monoclinic SbGaS2Se (space group Cm) by DFT (r2SCAN) → volume 29.6 Å³ per atom
trigonal In4Ag3Ni5 (space group P3m1) by DFT (PBEsol) → volume 15.1 Å³ per atom
orthorhombic ReRb3O4 (space group Imm2), +2.4% [001] uniaxial strain by DFT (PBEsol) → volume 22.1 Å³ per atom
W5Mo7 (space group P2/m), -1% biaxial strain in the (001) plane by PET-OMat-S (machine-learned potential) → volume 15.8 Å³ per atom
rhombohedral InBi3Te6 (space group R3m) by r2SCAN+D3(BJ) → volume 34.0 Å³ per atom
CeLi2In (space group P4/mmm) by PET-OMat-S (machine-learned potential) (remark: doubtful: it relaxed to a cell whose proportions differ from the given one's by over 8%) → volume 22.3 Å³ per atom
FePd4Mn4 (space group C2/m) by DFT (PBEsol) (remark: not the ground state) → volume 14.0 Å³ per atom
C14H10 (space group P21), at 3 GPa by r2SCAN+D3(BJ) → volume 8.1 Å³ per atom; vs expt.: C14H10 (P21) at ambient pressure: volume 10.09 Å³/atom (diffraction)
rhombohedral Au2Ti2C (space group R-3m) by hybrid DFT (HSE06) → volume 14.6 Å³ per atom
monoclinic C2H9N4O4P (space group Cc), at 3 gigapascals by HSE06+D3 → volume 8.0 Å³ per atom; vs expt.: C2H9N4O4P (Cc) at ambient pressure: volume 9.31 Å³/atom (293 K, diffraction)
trigonal ordered Hg0.375Zn0.625S0.625Se0.375 (space group P3m1) by DFT (r2SCAN) → volume 23.0 Å³ per atom
orthorhombic FeY2C (space group Immm), ferromagnetic by GAM (remark: doubtful) → volume 20.9 Å³ per atom
orthorhombic Al2GaCo (space group Cmcm), -1% (010) biaxial strain by PET-OMat-S (machine-learned potential) → volume 14.2 Å³ per atom
hexagonal AlPd3 (space group P63/mmc) by DFT (PBEsol) → volume 14.3 Å³ per atom
cubic AlHg7 (space group Fm-3m) by DFT (r2SCAN) → volume 24.8 Å³ per atom
theta-TaN (space group P-6m2) by DFT (r2SCAN) → volume 10.8 Å³ per atom; vs expt.: volume 10.78 Å³/atom (diffraction)